First-principles data

Compound & Symmetry & Case & expt. & Theory & Remark & Result \\
\hline
monoclinic BiLaNa$_2$SeS$_3$ & Pm & - & - & r²SCAN & - & V/N 25.5 Å3/atom \\
monoclinic Ag$_2$PbSiSTe$_3$ & Cm & - & - & MACE-MPA-0 (machine-learned potential) & without LO-TO splitting & highest Γ-point phonon frequency 412 cm-1 \\
Ta3NbN4 & P-6m2 & - & - & GGA-PBEsol & - & minimum optical phonon frequency ω$_{min}$ at the Γ point (imaginary modes negative) 107.6 cm-1 \\
monoclinic yttrium scandium copper silicide (Y$_3$ScCu$_4$Si$_4$) & C2/m & - & - & r²SCAN & - & average distance from Y to its 12 nearest neighbors 3.025 Å; average distance from Sc to its 12 nearest neighbors 2.950 Å \\
orthorhombic Hg$_4$BeSTe$_4$ & Imm2 & - & - & HSE06 & - & theoretical VBM–CBM gap 0.24 eV \\
HfZrTi2S8 & P3m1 & -3% uniaxial strain along [11-20], other dimensions held & - & HISS & - & theoretical lowest direct band-gap energy E$_{dir}$ 1.518 eV \\
orthorhombic CdCu$_2$SiSe$_4$ & Pmn2$_1$ & +1% uniaxial strain parallel to [100] & - & HSE06 & - & lattice parameter a 8.124 Å; unit-cell parameter b 6.834 Å; lattice parameter c 6.584 Å; mass density 5.301 g/cm³; mean NN distance 2.372 Å; distance from silicon to the closest atom in its first coordination shell 2.290 Å \\
trigonal CrMo$_2$S$_2$Se$_4$ & P3m1 & -3% equibiaxial strain in (0001), other strain components zero & - & r2SCAN+rVV10 & not the ground state; doubtful; without LO-TO splitting & highest Γ-point phonon frequency 498 cm-1 \\
L10 FeNi & - & - & volume 11.49 Å³/atom (diffraction) & HISS & doubtful: the cell isn't fully relaxed & V/N 12.4 Å3/atom \\
tetragonal Ga$_2$CuAsSe$_2$ & I$\bar{4}$m2 & - & - & LDA & - & ΔH$_f$ -0.40 eV atom⁻¹ \\
monoclinic Ca$_6$S$_5$Se & C2/m & under 2 GPa pressure & - & r²SCAN & - & theoretical lowest direct band-gap energy E$_{dir}$ 3.294 eV \\
rhombohedral Ba$_3$P$_2$S$_8$ & R$\bar{3}$m & - & - & r2SCAN+D3(BJ)-ATM & - & V/N 25.1 Å3/atom \\
monoclinic Pb$_2$BaBr$_5$Cl & Cm & - & - & r²SCAN & - & minimum optical phonon frequency ω$_{min}$ at the Γ point (imaginary modes negative) 27.13 cm-1; mean electronic dielectric constant ε$_∞$ 3.840; n$_{avg}$ (long-wavelength limit, mean over directions) 1.960 \\
orthorhombic intermetallic Zr$_3$Mo & Immm & - & - & LDA & - & V/N 19.7 Å3/atom \\
monoclinic strontium tantalum niobium oxide (Sr$_2$TaNbO$_7$) & Cm & - & - & r²SCAN & - & ΔH$_f$ -3.18 eV atom⁻¹ \\
Sc2GeTe & P63/mmc & - & - & HISS & - & density of states N(E) averaged over approximately E$_F$ ± 0.2 eV 0.084 states/eV per atom \\
chalcopyrite ZnGeN$_2$ & - & - & - & GGA-PBEsol & - & minimum optical phonon frequency ω$_{min}$ at the Γ point (imaginary modes negative) 165.6 cm-1; mean electronic dielectric constant ε$_∞$ 6.138; κ$_l$,avg (300 K) 61.99 W m-1 K-1; 300 K lattice thermal conductivity (LTC) transverse to the c axis 59.28 W m-1 K-1; phonon thermal conductivity along the c-axis at 300 K 67.42 W m-1 K-1; average κ$_L$ at 300 K (isotopically pure) 67.85 W m-1 K-1 \\
rhombohedral yttrium tungsten oxide (Y$_6$WO$_{12}$) & R$\bar{3}$ & +1.2% uniaxial strain parallel to [0001] & - & revTPSS & - & theoretical lowest direct band-gap energy E$_{dir}$ 3.421 eV \\
CsLiGeF6 & P312 & +1.5% biaxial strain in the (0001) plane & - & HISS & - & theoretical lowest direct band-gap energy E$_{dir}$ 9.659 eV; strain energy 1.195 meV/atom; mean biaxial stress (tension positive) 0.735 GPa \\
orthorhombic indium gallium phosphide (InGa$_3$P$_4$) & Amm2 & - & - & r2SCAN+D3(BJ)-ATM & - & maximum zone-centre vibrational frequency of the computational cell 396.0 cm-1; ΔE$_{mix}$ vs. P42/mnm GaP and P42/mnm InP 24.59 meV/atom \\
monoclinic AuBO$_2$ & C2/c & - & - & rVV10 & - & conduction-band effective mass 0.73 mₑ \\
triclinic Cd$_5$STe$_3$Se & P1 & - & - & r²SCAN & - & conduction-band effective mass 0.10 mₑ \\
cubic intermetallic Sc$_2$RuNi & Fm$\bar{3}$m & - & - & SOGGA11 & - & V/N 16.8 Å3/atom \\
monoclinic tin zirconium lead oxide (SnZrPb$_2$O$_7$) & C2 & - & - & B3LYP & - & theoretical VBM–CBM gap 1.52 eV \\
cubic intermetallic Cu$_6$MgAl & Fm$\bar{3}$m & - & - & EAM (force field) & - & G$_H$ 21.49 GPa; polycrystalline Young's modulus (Hill) 60.45 GPa; elastic constant C$_{11}$ 117.7 GPa; elastic constant C$_{12}$ 102.1 GPa; elastic constant C$_{44}$ 41.13 GPa; ν (Hill average) 0.406 \\
rhombohedral niobium sulfide (NbS$_2$) & R3m & constrained to the NbSe$_2$ lattice & unstrained NbS2 (P63/mmc): band gap 0 eV (a metal, no gap) & HSEsol & - & theoretical VBM–CBM gap 0.00 eV \\
monoclinic Sc$_3$SeS & P2/m & constrained to the In$_3$SeS lattice & - & LDA & - & density of states N(E) averaged over approximately E$_F$ ± 0.2 eV 0.865 states/eV per atom \\
BaCaAs2 & P-6m2 & - & - & LC-ωPBE & - & theoretical VBM–CBM gap 4.89 eV \\
tetragonal TiYPO & P4/nmm & - & - & PBEsol+DMFT & - & theoretical VBM–CBM gap 0.00 eV \\
cubic rubidium mercury telluride (Rb$_2$HgTe) & Fm$\bar{3}$m & - & - & HSE06 & - & theoretical VBM–CBM gap 2.56 eV \\
cubic CdSiF$_6$ & Fm$\bar{3}$m & - & - & LDA & - & G$_H$ 26.75 GPa; polycrystalline Young's modulus (Hill) 73.38 GPa; elastic constant C$_{11}$ 219.9 GPa; elastic constant C$_{12}$ 32.60 GPa; elastic constant C$_{44}$ 7.35 GPa \\
Sc3ZnAl2 & P4/mmm & +3% biaxial strain in the (110) plane & - & SCAN+rVV10 & - & density of states N(E) averaged over approximately E$_F$ ± 0.2 eV 0.527 states/eV per atom; strain energy 15.70 meV/atom; mean biaxial stress (tension positive) 4.954 GPa \\